First-principles data

Li$_2$Fe$_3$MoO$_6$ [Cm] by r2SCAN+U => ΔE$_f$ -1.79 eV per atom
K$_4$CdP$_2$ [R-3m] by r²SCAN => ΔE$_f$ -0.47 eV per atom
Li2Ag4O3 [C2/m] by r²SCAN => ΔE$_f$ -0.79 eV per atom
La2GaGe2 [Amm2] by LDA => ΔE$_f$ -0.81 eV per atom
LiYCo$_2$ [Pmma] by r²SCAN => ΔE$_f$ -0.02 eV per atom
K$_3$NbAs$_2$ [Ibam] by r²SCAN => ΔE$_f$ -0.53 eV per atom
NaVI$_3$ [R3c] by r2SCAN+U+rVV10 => ΔE$_f$ -0.96 eV per atom
Li$_3$Au [Fm-3m] by PBE => ΔE$_f$ -0.41 eV per atom
La2MgHfO6 [I4/m] by PBE => ΔE$_f$ -3.27 eV per atom
U$_3$BC$_3$ [Cmcm] by r²SCAN => ΔE$_f$ -0.35 eV per atom
KCrSn$_2$O$_6$ [P6$_3$/mcm] by r²SCAN => ΔE$_f$ -1.99 eV per atom
tungstic oxide (WO$_3$) [Pnma] by PBE => ΔE$_f$ -2.17 eV per atom [measured: WO3 (P21/c): formation enthalpy -842.9 kJ/mol]
SiH$_3$I [P2$_1$/c] by r2SCAN+D3 => ΔE$_f$ -0.13 eV per atom
Gd$_4$O$_5$Se [P-3m1] by r²SCAN => ΔE$_f$ -3.50 eV per atom
BaAcScHfO6 [P1] by r²SCAN => ΔE$_f$ -3.72 eV per atom
LuNi [P6$_3$/mmc] by PBE => ΔE$_f$ -0.39 eV per atom [measured: LuNi (Pnma): formation enthalpy -95 kJ/mol (give or take 0.023, by high-temperature direct synthesis calorimetry)]
Ba$_3$SiTeS$_4$ [Pnma] by HSEsol => ΔE$_f$ -1.84 eV per atom
pyrite-type MgSe$_2$ [Pa-3] by HSEsol => ΔE$_f$ -0.99 eV per atom
ThNiPb [F-43m] by r²SCAN => ΔE$_f$ -0.57 eV per atom
Ti$_2$NH [I4$_1$/amd] by r²SCAN => ΔE$_f$ -1.21 eV per atom
CeCo₂Ni₃ [Cmmm, no. 65] by r²SCAN => ΔE$_f$ -0.19 eV per atom
NaSrCuC$_4$ [R3m] by r²SCAN => ΔE$_f$ 0.20 eV per atom
CeMg3Al3C3 [R-3m] by r²SCAN => ΔE$_f$ -0.20 eV per atom
Y2Ni2Ga [Immm] by r²SCAN => ΔE$_f$ -0.55 eV per atom
RhPSe [P2$_1$3] by r2SCAN+rVV10 => ΔE$_f$ -0.75 eV per atom
LiTl$_2$Br$_6$ [P-1] by r²SCAN => ΔE$_f$ -0.85 eV per atom
WCl4 [C2/m] by HSEsol => ΔE$_f$ -0.94 eV per atom [measured: formation enthalpy -0.9185 eV/atom (298 K)]
Na$_2$CoAlO$_4$ [C2/m] by r2SCAN+U => ΔE$_f$ -2.20 eV per atom
I-copper tungsten sulfide [I-42m] by HSEsol => ΔE$_f$ -0.51 eV per atom
AgCuHgCl$_4$ [I-4] by HSE06 => ΔE$_f$ -0.66 eV per atom
CeZr$_2$O$_6$ [P4$_2$/nmc] by r²SCAN => ΔE$_f$ -3.66 eV per atom
Ti$_2$AlB$_2$ [Cmmm] by r²SCAN => ΔE$_f$ -0.82 eV per atom